Calculated properties

Task: estimate the GGA-PBEsol result for rhombohedral RbBe₂BO₃F₂ (R32).
Answer: average electron effective mass 0.54 mₑ

Q: What does GGA-PBEsol give for cubic SrSnO3 (Pm-3m) (at 10 GPa)?
A: The volume is 13 Å³ per atom.
When SrSnO3 (Pnma) at ambient pressure is measured, the volume is 13.13 Å³/atom (diffraction).

Q: What does PBE+SOC give for cubic CsSnCl₃?
A: The ν_VRH is 0.312, the longitudinal acoustic velocity (polycrystalline average) is 3.286 km/s, the transverse sound velocity vt of the polycrystalline aggregate is 1.718 km/s and the Debye temperature derived from elastic moduli is 173.4 K.

Q: What does rev-vdW-DF2 give for trigonal GeWS₂Te₂ (P3m1) (in the unit cell of SnWS₂Te₂)?
A: The ⟨dNN⟩ is 2.843 Å and the mean bond length between the Ge site and its 12 nearest neighbours is 3.299 Å.

Task: estimate the GGA-PBE result for cubic FePtNi₆ (Fm3̄m) ((111) plane strained biaxially by -2%).
Answer: volume 11 Å³ per atom

Q: What does WC give for tetragonal SrHfO₃ (P4/mbm)?
A: The enthalpy of formation is -3.6 eV atom⁻¹.
Experiment gives SrHfO3 (monoclinic) a formation enthalpy of -1783.6 kJ/mol (298 K).

Q: What does GFN1-xTB (tight binding) give for rhombohedral ordered AlP₀.₅As₀.₂₅Sb₀.₂₅ (R3m)?
A: The G_Hill is 16.46 GPa, the E_VRH is 45.76 GPa, the elastic modulus C11 is 108.4 GPa, the elastic modulus C12 is 60.28 GPa, the elastic modulus C13 is 40.02 GPa and the elastic modulus C33 is 127.9 GPa.

Task: estimate the PET-OMat-S+D3(BJ) (machine-learned potential) result for monoclinic Li₇NbAs₄ (C2/c).
Answer: volume 17 Å³ per atom

Q: What does HSE06@PBE give for rhombohedral LaBiAl₂O₆ (R32)?
A: The calculated minimum direct band gap is 4.057 eV.

Q: What does GGA-PBEsol give for a sheet of VSSe?
A: The magnetization M is 0.3 μ_B/atom.

Q: What does GGA-PBEsol give for CoNiSi2 (P4/mmm) (-3.6% biaxial strain in the (100) plane) (remark: without LO-TO splitting)?
A: The highest-frequency Γ mode without LO–TO splitting is 410 cm^-1.

Q: What does GLLB-SC give for monoclinic GeSiN₂O (Cc) (uniaxially strained by -1% along [010]) (remark: doubtful)?
A: The mh* (harmonic average over directions) is 2.079 mₑ.

Task: estimate the r²SCAN+D3(BJ) result for trigonal Se ((0001) plane strained biaxially by -0.5%).
Answer: volume 27 Å³ per atom
Measurements on unstrained Se (P3121) find a volume of 26.10 Å³/atom (diffraction).

Q: What does MEAM (force field) give for Fe2Co3Ni3 (Pmmm) (-2.4% uniaxial strain along [100])?
A: The E_strain is 3.728 meV/atom and the tension-positive uniaxial stress is -4.321 GPa.

Task: estimate the PBE+D3(BJ) result for Bi2Sb2Se3Te3 (R3m) (-1% uniaxial strain along [11-20]).
Answer: volume 30 Å³ per atom

Q: What does GW (G0W0@PBE) give for 2H-AlP (P = 8 GPa)?
A: The calculated minimum direct band gap is 3.584 eV.
When AlP (zincblende, F-43m) at ambient pressure is measured, the smallest direct gap is 3.62 eV (298 K).

Q: What does LAK give for Pb3GeTe4 (P4/mmm)?
A: The enthalpy of formation is -0.3 eV atom⁻¹.

Task: estimate the GGA-PBE result for CrMoN2 (Pmm2) (-1.5% biaxial strain in the (001) plane, other dimensions held).
Answer: D(E) averaged from about 0.2 eV below to about 0.2 eV above EF 0.620 states/eV per atom, mean Fermi speed 3.493 10⁵ m/s, E_strain 12.31 meV/atom and mean in-plane normal stress in the tension-positive convention -14.55 GPa

Q: What does GGA-PBEsol give for tetragonal NaCuSe (P4/nmm) (uniaxially strained by +1% along [110]) (remark: without LO-TO splitting)?
A: The highest-frequency Γ mode without LO–TO splitting is 193 cm^-1.

Task: estimate the TPSS result for orthorhombic Al₃Mo₂ (Fmmm).
Answer: volume 16 Å³ per atom

Q: What does r²SCAN+rVV10 give for orthorhombic K₂LiVS₄ (Fddd) ((001) plane strained biaxially by +2%)?
A: The mh* (harmonic average over directions) is 1.825 mₑ.

Task: estimate the GGA-PBEsol result for trigonal B₄PAsSb₂ (P3m1).
Answer: calculated band gap Eg 0.2 eV

Q: What does LAK give for trigonal ordered Sn₀.₅Ge₀.₂₅Si₀.₂₅ (P3m1) (uniaxially strained by +3% along [0001])?
A: The D(E) averaged from about 0.2 eV below to about 0.2 eV above EF is 0.209 states/eV per atom and the mean Fermi speed is 4.717 10⁵ m/s.

Q: What does GGA-PBE give for Pb2TiSnO6 (P4/mmm) (on the lattice of Ba2TiSnO6) (remark: doubtful)?
A: The average electron effective mass is 0.43 mₑ.